According to HSE06+BSE, SbP3 (space group No. 146) has a median energy of the optical transitions of 2.776 eV. According to HSE06, LaLi5 (space group No. 216) has a lowest optical phonon at the zone centre (negative if imaginary) of 131.1 cm⁻¹. Experimentally, unstrained RbMnSb (P4/nmm) has an ordered moment of 4.22 μB (for Mn, at 9.9 K, by neutron diffraction). According to rev-vdW-DF2, RbMnSb (space group No. 129) (in the unit cell of RbMnBi) has a largest spin moment on one atom of 3.849 μB. According to MACE-MPA-0 (machine-learned potential), Co13Fe3 (space group No. 38) has a bulk modulus of 163 GPa. According to r2SCAN, Ti6RuPd (space group No. 200) has an energy of formation of -0.31 eV/atom. At the rMS-RPBEl level, Ti4Ga2GeC (space group No. 164) (remark: doubtful: it includes the strain energy of another functional's geometry) shows an energy of formation of -0.58 eV/atom. According to HSE06, Bi-I (uniaxially strained by +0.75% along [11-20]) (remark: doubtful: the k-mesh, or the interpolation on it, may be too coarse) has a density of states within about 0.2 eV of the Fermi level of 0.046 states/eV per atom. According to HSE06, Zr2CoPtCu2Al2 (space group No. 115) (remark: without LO-TO splitting) has a top optical phonon of 296 cm-1. When MgTe (P63mc) is measured, the band gap is 3.49 eV (β, wurtzite, direct). At the WC level, wurtzite MgTe (space group No. 186) shows a theoretical band gap of 2.36 eV. At the PBEsol level, rock-salt CsF shows a hole mass (harmonic mean over directions) of 1.812 m_e. According to PBEsol, MnCo2InN (space group No. 123) (uniaxially strained by +1.6% along [001]) has a density of states within about 0.2 eV of the Fermi level of 0.945 states/eV per atom, a spin polarisation near the Fermi level of -17.20 %, a largest spin moment on one atom of 2.422 μB, a magnetocrystalline anisotropy (positive for an easy axis) of -0.096 meV/atom, a magnetocrystalline anisotropy per volume (positive for an easy axis) of -1.359 MJ/m³ and an orbital moment of the most magnetic element of 0.019 μB. Experimentally, Co (Fm-3m) has a bulk modulus of 182 GPa (300 K). At the MACE-MPA-0 (machine-learned potential) level, beta-Co shows a bulk modulus of 206 GPa.